MoSe2Cl12 (Fdd2): calculated and measured properties

Volume
- calculated, r2SCAN+U+rVV10: 25.56 Å³/atom
- measured: 26.17 Å³/atom (diffraction)